Computed values

According to r2SCAN, Mg45ScY12 (R-3m) has a bulk modulus B0 of 44 GPa.
According to r2SCAN, Nb2CaC3 (C2/m) has an enthalpy of formation of -0.3 eV/atom.
According to r2SCAN+rVV10, orthorhombic MoTe2 has a cell volume per atom of 26 Å3/atom. In the lab, MoTe2 (P63/mmc) shows a volume of 24.96 Å³/atom (diffraction).
According to r2SCAN, Sc6Tl2Sb3Te6 (P6_3/mcm) has a crystal density of 5.72 g/cm^3, an energy relative to competing phases of 27 meV per atom, a cohesive energy of 4.04 eV/atom and a density of states at the Fermi energy of 0.17 per eV per atom.
According to r2SCAN, Pt2NiFe3 (C2/m) has a crystal density of 12.94 g/cm^3, an energy relative to competing phases of 68 meV per atom, a cohesive energy of 5.21 eV/atom and a density of states at the Fermi energy of 0.60 per eV per atom.
At the r2SCAN level, the (221) facet of CdSrB2O5 (C2/c) shows a specific surface energy of 0.8 J m⁻².
At the r2SCAN+rVV10 level, the (010) facet of AlK2AsS (Pbam) shows an ionization energy (IE) calculated with a semilocal XC functional of 2.90 eV and an E_vac − E_CBM (semilocal DFT) of 0.62 eV.
At the r2SCAN level, Mo2NbO6 (P4_2/mnm) shows an enthalpy of formation of -2.3 eV/atom.
According to HSE06, Zn2Cd2PSe2Br (P-3m1) has a theoretical band gap of 1.3 eV.
At the r2SCAN level, the (112) facet of GaHfRh2 (I4/mmm) shows a workfunction of 4.4 eV.
According to r2SCAN, CaNdAlO4 (Cmcm) has a bulk modulus B0 of 174 GPa.
According to r2SCAN, InTlCl2 (P2_13) has a magnetization M of 0.0 Bohr magnetons per atom.
At the r2SCAN level, Nb2TaB4 (Immm) shows a shear modulus of 217 GPa and a Young's modulus E of 522 GPa.
At the r2SCAN level, Ba5O4Te (Cmcm) shows a theoretical band gap of 1.9 eV.
According to r2SCAN, the (30-31) surface of KPt3Ga2 (P6/mmm) has a specific surface energy of 1.1 J m⁻².
At the PBEsol level, Ti4MoB2HSe (I4/mcm) shows a crystal density of 6.27 g/cm^3 and a density of states at the Fermi energy of 0.28 per eV per atom.
According to r2SCAN, PtPd6IrCo2 (P4/mmm) has a crystal density of 13.34 g/cm^3, an energy relative to competing phases of 35 meV per atom, a cohesive energy of 4.70 eV/atom and a density of states at the Fermi energy of 1.06 per eV per atom.
At the r2SCAN level, the (11-20) surface of PrMo6S8 (R-3) (remark: on (11−20), nearest to Mo and S) shows an energy of dissociatively adsorbed CH4 with adjacent fragments, using the r²SCAN functional of 0.98 eV.
According to r2SCAN, GaZn2O2N (Cmc2_1) has an enthalpy of formation of -1.3 eV/atom.
At the r2SCAN level, LiMg4RhF12 (I41md) shows a shear modulus of 46 GPa and a Young's modulus E of 119 GPa.
At the HSE06+D3 level, AgI (P-3m1) shows an enthalpy of formation of -0.3 eV/atom. As measured, AgI (hexagonal, P63mc) has a formation enthalpy of -62 kJ/mol (298 K).
According to the study of doping limits (r2SCAN+rVV10, against HSE06's band edges), GaAgTeSe (I2_12_12_1) has an n-type doping limit below the conduction band minimum of 0.45 eV and an E_pin(p-type) − E_VBM of -0.07 eV.
At the r2SCAN+rVV10 level, the (0001) surface of InGaTe2 (R3m) shows a specific surface energy of 0.1 J m⁻².
According to r2SCAN, ScS2 (C2/m) has a cell volume per atom of 21 Å3/atom.
According to r2SCAN, the (11-20) facet of NiAs-type RhTe has a workfunction of 4.6 eV.
According to r2SCAN, V4Sn3O16 (P-1) has a crystal density of 4.32 g/cm^3, an energy relative to competing phases of 54 meV per atom and a cohesive energy of 5.37 eV/atom.
According to HSE06, AlIn2Mg4Ag2LiS10 (C2) has a theoretical band gap of 2.9 eV.
According to r2SCAN, Al4Zn4Mg3Cu5LiSe16 (P1) has an energy relative to competing phases of 34 meV per atom.
According to r2SCAN, Ni2CaO2 (P-3m1) has an enthalpy of formation of -1.4 eV/atom.
According to HSE06, NaTeO3F (P2_1/c) has a theoretical band gap of 4.2 eV.
At the r2SCAN level, AcB6 (P-6m2) shows a bulk modulus B0 of 116 GPa.
According to DD-r2SCANH with spin-orbit coupling, SnHfO4 (Pmmm) has a theoretical band gap of 4.3 eV.